Simulation summary

Q: What does hybrid DFT (HSE06) give for Mg2Cd3SeTe4 (No. 160) (biaxially strained by +0.8% in the (10-10) plane)?
A: The V/N is 33.6 Å³/atom.

Q: What does vdW-DF-C09 give for wurtzite gallium antimonide (No. 186)?
A: The total energy per atom referenced to the zinc-blende (B3) structure is 15.44 meV atom⁻¹.

Task: estimate the BLYP result for A15 V3Pb (No. 223).
Answer: N(E) within ~0.2 eV of E_F 1.625 states/eV per atom

Q: What does SevenNet-0 (machine-learned potential) give for Nb3Rh2Pt (No. 123)?
A: The lowest Γ-point phonon frequency excluding acoustic modes (imaginary reported as negative) is 63.21 cm⁻¹.

Q: What does DFT (r2SCAN) give for Rb2CaI3Cl (No. 71)?
A: The effective mass of electrons is 0.36 mₑ.

Q: What does DFT (r2SCAN) give for Cs2Na2SeIBr (I4mm)?
A: The lowest Γ-point phonon frequency excluding acoustic modes (imaginary reported as negative) is 15.43 cm⁻¹, the average electronic part of the relative permittivity is 2.670, the directionally averaged long-wavelength refractive index is 1.634 and the birefringence (n_e − n_o) is -0.004.

Task: estimate the DFT (PBEsol) result for Ir2SnPb3 (No. 224) (under +4.5% shear between [001] and [110]) (remark: doubtful: the k-mesh, or the interpolation on it, may be too coarse; without LO-TO splitting).
Answer: highest-frequency Γ mode without LO–TO splitting 143 cm⁻¹

Task: estimate the MACE-MPA-0 (machine-learned potential) result for PbSc2RuO6 (No. 146).
Answer: bulk modulus B 125 GPa

Q: What does DFT (r2SCAN) give for Cr3Si (trichromium silicide) (No. 225) (uniaxial strain ∥ [001]: -0.8%) (remark: doubtful)?
A: The crystal density is 6.364 g/cc, the mean nearest-neighbor separation is 2.499 Å, the shortest Si–X distance (X in the first shell) is 2.499 Å, the distance from silicon to the furthest atom in its first coordination sphere is 2.499 Å and the mean transverse normal strain is 0.208 %.
Experiment gives unstrained Cr3Si (A15, Pm-3n) a density of 6.5 g/cm³.

Task: estimate the r²SCAN+SOC result for Pt3Li2 (No. 164).
Answer: formation energy -0.49 eV/atom

Task: estimate the PET-OMat-S (machine-learned potential) result for ScHfN2 (P63/mmc).
Answer: Voigt–Reuss–Hill shear modulus 144.8 GPa, aggregate Young's modulus Y (VRH) 353.9 GPa, relative energy vs. the P4/mmm polymorph 61.49 meV atom⁻¹, polycrystalline Poisson's ratio ν (Hill average) 0.222, longitudinal sound velocity v_l (polycrystalline) 6.725 km s⁻¹ and transverse acoustic velocity v_T in polycrystalline form 4.022 km s⁻¹

Task: estimate the DFT-LDA result for HgZn4Se4Te (Imm2).
Answer: V/N 24.1 Å³/atom

Q: What does PET-MAD-S 1.6 (machine-learned potential) give for CsBrCl2 (R-3m)?
A: The V/N is 33.6 Å³/atom.

Q: What does r²SCAN+D3(BJ)-ATM give for Ba3Lu2S6 (No. 139) (remark: without LO-TO splitting)?
A: The highest-frequency Γ mode without LO–TO splitting is 364 cm⁻¹.

Q: What does MACE-MPA-0 (machine-learned potential) give for Sr2Al3Sn (No. 166)?
A: The formation energy is -0.33 eV/atom.

Q: What does SCAN give for MoPt4 (No. 87) (biaxially strained by +1% in the (001) plane, cell otherwise fixed)?
A: The N(E) within ~0.2 eV of E_F is 0.952 states/eV per atom.

Q: What does DFT (r2SCAN) give for SrZnO2 (strontium zinc oxide) (No. 62) (4 GPa)?
A: The V/N is 13.2 Å³/atom.
In experiments on SrZnO2 (Pnma) at ambient pressure, the volume is 13.90 Å³/atom (diffraction).

Q: What does DFT (PBEsol) give for Ba4AsBiO (No. 107)?
A: The lowest Γ-point phonon frequency excluding acoustic modes (imaginary reported as negative) is 35.65 cm⁻¹, the directionally averaged lattice thermal conductivity κ_L at 300 K is 0.661 W/m-K, the κ_L perpendicular to c at 300 K is 0.730 W/m-K, the κ_L along the c axis at 300 K is 0.525 W/m-K and the average lattice thermal conductivity of the isotopically pure crystal at 300 K is 0.662 W/m-K.

Task: estimate the DFT (PBEsol) result for Ir4PdPt3 (I4/mmm) (on the lattice of Co4PdPt3).
Answer: lowest Γ-point phonon frequency excluding acoustic modes (imaginary reported as negative) 103.0 cm⁻¹

Q: What does DFT (PBEsol) give for InBi (indium bismuthide) (No. 129)?
A: The N(E) within ~0.2 eV of E_F is 0.269 states/eV per atom and the mean carrier speed at the Fermi energy is 6.649 10⁵ m/s.

Task: estimate the DFT (PBEsol) result for Ag2GeSiSe4 (No. 42).
Answer: effective mass of electrons 0.28 mₑ

Task: estimate the DFT (r2SCAN) result for HgInPTe (No. 160) (biaxially strained by -1.5% in the (10-10) plane).
Answer: length of lattice vector c 21.75 Å, crystal density 6.650 g/cc, mean nearest-neighbor separation 2.585 Å, shortest P–X distance (X in the first shell) 2.469 Å, distance from phosphorus to the furthest atom in its first coordination sphere 2.613 Å and out-of-plane strain normal to (10-10) 1.367 %

Q: What does DFT-LDA give for β-copper aluminum oxide (remark: doubtful: the gap is so narrow that the bands may be inverted)?
A: The effective mass of electrons is 0.57 mₑ.

Q: What does hybrid DFT (HSE06) give for BaCuAs2 (Cmcm) (on the lattice of BaPdAs2)?
A: The theoretical band gap is 0.00 eV.

Task: estimate the DFT (r2SCAN) result for SrCaAu2Ga2 (No. 164) (uniaxial strain ∥ [1-100]: -0.75%).
Answer: lowest Γ-point phonon frequency excluding acoustic modes (imaginary reported as negative) 58.87 cm⁻¹

Q: What does hybrid DFT (HSE06) give for stannite Cu2ZnSiTe4 (No. 121) (biaxially strained by +1.2% in the (100) plane)?
A: The V/N is 27.2 Å³/atom.

Q: What does DFT (r2SCAN) give for monoclinic gallium(III) sulfide (biaxially strained by +2.4% in the (001) plane)?
A: The V/N is 22.8 Å³/atom.
Measurements on unstrained Ga2S3 (Cc) find a volume of 21.34 Å³/atom (294 K, diffraction).

Q: What does r²SCAN+D3(BJ) give for LiAgGa2Te4 (No. 82)?
A: The theoretical band gap is 1.52 eV.

Task: estimate the DFT (PBEsol) result for Na2TiCrS4 (No. 10) (remark: doubtful).
Answer: longitudinal sound velocity v_l (polycrystalline) 5.888 km s⁻¹, transverse acoustic velocity v_T in polycrystalline form 3.438 km s⁻¹ and Debye temperature Θ_D from the average sound velocity 438.4 K

Q: What does PET-MAD-S 1.6 (machine-learned potential) give for beta-MoGe2 (I4/mmm) (-2.4% uniaxial strain along [100]) (remark: without LO-TO splitting)?
A: The highest-frequency Γ mode without LO–TO splitting is 250 cm⁻¹.

Task: estimate the DFT (PBEsol) result for Zr4PdAu (I422) (remark: without LO-TO splitting).
Answer: highest-frequency Γ mode without LO–TO splitting 235 cm⁻¹

Task: estimate the TM result for ZrNb2Mn (Immm).
Answer: V/N 17.0 Å³/atom